When InGaO<sub>3</sub> (R-3) is calculated with PBE, the computed energy gap is 1.8 eV. As measured, InGaO3 (β-Ga2O3 type, C2/m) has a band gap of 3.3 eV (approximate). We ran PBEsol on As<sub>S</sub> in galena (PbS) (1 out of 16) (remark: doubtful: it includes the strain energy of another functional's geometry) and found that its substitution energy E<sub>sub</sub> is 1.9 eV. When rutile SnO<sub>2</sub> is calculated with LDA, the volume is 12 Å³/atom. As measured, it has a volume of 11.92 Å³/atom (diffraction). We ran EAM (force field) on a (110) slab of CuPt<sub>2</sub>Co (Pmmm) (film thickness 6.5 Å) and found that its γ<sub>surf</sub> is 2.4 J/m2. We ran optB86b-vdW on a (10-10) slab of AlN (film thickness 16.3 Å) and found that its ionization potential (IP) is 5.8 eV. In experiments on AlN (P63mc), the ionisation energy is 9.5 eV (air-exposed epitaxial film, unchanged after sputter and anneal, synchrotron ARUPS). When P<sub>As</sub> in Mn<sub>2</sub>SrAs<sub>2</sub> (P-3m1) (1 out of 12) is calculated with r²SCAN (remark: not the ground state), the average DOS within approximately ±0.4 eV of the Fermi level is 0.702 states/eV per atom, the spin polarization near the Fermi level is -29.63 %, the net spin magnetic moment per cell is 37.45 Bohr magnetons and the highest spin magnetic moment among all atomic sites is 3.168 Bohr magnetons. When a (010) slab of GaPtCa (Pnma) (film thickness 8.8 Å) is calculated with r2SCAN+rVV10+SOC, the average DOS within approximately ±0.2 eV of the Fermi level is 0.532 states/eV per atom. We ran r²SCAN on a (010) slab of GeSi<sub>2</sub>C<sub>2</sub>Sn (Cm) (film thickness 3.4 Å) and found that its ionization potential (IP) is 5.2 eV.